Task: estimate the MACE-MPA-0 (machine-learned potential) result for GaSe (I4/mcm) (-1.2% uniaxial strain along [110]).
Answer: V/N 24.1 Å^3/atom
In the lab, unstrained GaSe (P63/mmc) shows a volume of 24.24 Å³/atom (diffraction).

Task: estimate the PBEsol result for monoclinic In2B4N3P3 (Cm).
Answer: V/N 11.7 Å^3/atom

Q: What does MACE-MPA-0 (machine-learned potential) give for Cd2SSe (P3m1)?
A: The V/N is 28.2 Å^3/atom.

Task: estimate the PET-OMAD-S (machine-learned potential) result for monoclinic TaVO5 (Pm).
Answer: V/N 12.4 Å^3/atom
In experiments on TaVO5 (Pnma), the volume is 16.19 Å³/atom (diffraction).

Task: estimate the SevenNet-0+D3(BJ) (machine-learned potential) result for Ba2AlNbO6 (Fm-3m).
Answer: V/N 12.9 Å^3/atom

Task: estimate the PBE result for orthorhombic Ag2GaAlS4 (Aem2).
Answer: V/N 22.3 Å^3/atom

Q: What does PBEsol give for tetragonal BaHf3O6 (P4/mmm)?
A: The V/N is 13.6 Å^3/atom.

Q: What does PET-OMat-S (machine-learned potential) give for orthorhombic Sc2GaN3 (Immm) (uniaxial strain ∥ [100]: +3.6%)?
A: The V/N is 11.3 Å^3/atom.

Task: estimate the r2SCAN+rVV10 result for tetragonal Pb3MgO4 (P4/mmm).
Answer: V/N 16.8 Å^3/atom

Task: estimate the MACE-MPA-0 (machine-learned potential) result for monoclinic InGaAlP3 (Cm) (-1.6% isotropic strain within the (100) plane).
Answer: V/N 22.2 Å^3/atom

Q: What does r2SCAN give for Ru9Pt (P-6m2) (-1% biaxial strain in the (10-10) plane)?
A: The V/N is 13.5 Å^3/atom.

Q: What does PBEsol give for W3MoO12 (I4mm) (-3% biaxial strain in the (001) plane)?
A: The V/N is 13.6 Å^3/atom.

Task: estimate the PBE result for Pd (Fm-3m).
Answer: V/N 15.4 Å^3/atom
Measurements on it find a volume of 14.71 Å³/atom (diffraction).

Q: What does r2SCAN give for hexagonal diamond silicon (P63/mmc) (+2.4% isotropic strain within the (0001) plane)?
A: The V/N is 21.0 Å^3/atom.
As measured, unstrained Si (Fd-3m) has a volume of 20.02 Å³/atom (diffraction).

Task: estimate the PBE result for monoclinic PtPdNi2Si4 (Pm).
Answer: V/N 13.8 Å^3/atom

Q: What does vdW-DF-cx give for orthorhombic CdZnSnO4 (Pmma) (-0.8% isotropic strain within the (001) plane)?
A: The V/N is 13.1 Å^3/atom.

Q: What does r2SCAN give for cubic tantalum carbide (-2.4% isotropic strain within the (001) plane)?
A: The V/N is 10.7 Å^3/atom.
When unstrained TaC (Fm-3m) is measured, the volume is 11.04 Å³/atom (diffraction).

Task: estimate the PBE+D3(BJ) result for trigonal ZrSSe (P3m1).
Answer: V/N 23.1 Å^3/atom

Q: What does PBE+D3(BJ) give for trigonal In2Ga6Se5S3 (P3m1) (under 1 GPa pressure)?
A: The V/N is 23.8 Å^3/atom.

Task: estimate the GFN1-xTB (tight binding) result for CuPt-ordered In2PAs (R3m).
Answer: V/N 27.2 Å^3/atom

Task: estimate the PBE+D3(BJ) result for monoclinic selenium (C2/m).
Answer: V/N 22.1 Å^3/atom
In experiments on Se (P21/c), the volume is 28.47 Å³/atom (173 K, diffraction).

Task: estimate the PBEsol result for rhombohedral Sc4AlN5 (R-3m).
Answer: V/N 10.6 Å^3/atom

Q: What does PET-OMAD-S (machine-learned potential) give for Pb10S9Se (C2/m) (+4.5% uniaxial strain along [001])?
A: The V/N is 26.3 Å^3/atom.

Q: What does PET-MAD-S 1.6 (machine-learned potential) give for orthorhombic disilicon dinitride oxide (Cmc21) (-2.4% isotropic strain within the (001) plane)?
A: The V/N is 11.4 Å^3/atom.
In experiments on unstrained Si2N2O (Cmc21), the volume is 11.76 Å³/atom (diffraction).

Q: What does PBEsol give for trigonal Zn2SSe (P3m1)?
A: The V/N is 20.8 Å^3/atom.

Q: What does optB88-vdW give for monoclinic Cu3In2AlO6 (C2/m) (uniaxial strain ∥ [100]: +1%)?
A: The V/N is 13.0 Å^3/atom.

Task: estimate the rigid-ion Morse (force field) result for orthorhombic ZrSnO4 (Cmmm) (-1% isotropic strain within the (010) plane).
Answer: V/N 12.2 Å^3/atom

Q: What does PBEsol give for zinc-blende gallium nitride (F-43m)?
A: The V/N is 11.8 Å^3/atom.
As measured, GaN (P63mc) has a volume of 11.52 Å³/atom (diffraction).

Task: estimate the AM05 result for BaPbTi2O6 (Pmm2) (-1.5% biaxial strain in the (100) plane) (remark: doubtful: it relaxed to a cell whose proportions differ from the given one's by over 8%).
Answer: V/N 12.6 Å^3/atom

Q: What does RPBE give for tetragonal HfWO4 (P4/mmm)?
A: The V/N is 10.6 Å^3/atom.

Q: What does LAK give for tetragonal Cu2TlTe2 (I4/mmm) (+1% isotropic strain within the (001) plane)?
A: The V/N is 27.6 Å^3/atom.

Q: What does MACE-MPA-0 (machine-learned potential) give for orthorhombic zinc metasilicate (Ibam) (+1% isotropic strain within the (100) plane)?
A: The V/N is 14.6 Å^3/atom.
In the lab, unstrained ZnSiO3 (C2/c) shows a volume of 11.05 Å³/atom (diffraction).